We ran HSE on lanthanum vanadite (LaVO3) [Imma] (on the lattice of LaCrO3) and found that its maximum local spin moment is 1.564 μB. Experiment gives unstrained LaVO3 (distorted perovskite, Pnma) an ordered moment of 1.3 μB (for V, neutron scattering). When Cr2OTeBr2 [Pmmn] (at 1 GPa) is calculated with HISS, the magnetization M is 1.1 μ_B/atom. We ran PET-OMat-S (machine-learned potential) on ordered Hg0.5Zn0.5Se [R3m] and found that its volume is 27 Å³/atom. When GaVS4 [Pnc2] is calculated with r²SCAN, the enthalpy of formation is -0.6 eV/atom. When Hg2PdCs2Cl8 [C2/m] (on the lattice of Tl2PdHg2Cl8) is calculated with DD-r2SCANH, the theoretical Eg is 4.5 eV. We ran LDA on Mg3Y3AuSi2 [P-62m] and found that its enthalpy of formation is -0.8 eV/atom. We ran GFN1-xTB (tight binding) on germanium carbide (GeC) [P63/mmc] (-2.4% uniaxial strain along [0001]) (remark: doubtful: it relaxed to a cell whose proportions differ from the given one's by over 8%) and found that its softest optical mode frequency at q = 0 (negative if unstable) is 21.08 cm⁻¹. We ran HSE on Co2Gd2B3C [P1] and found that its density of states N(E) averaged over approximately EF ± 0.2 eV is 0.213 states/eV per atom, its near-EF spin polarization is 2.32 % and its maximum local spin moment is 7.031 μB.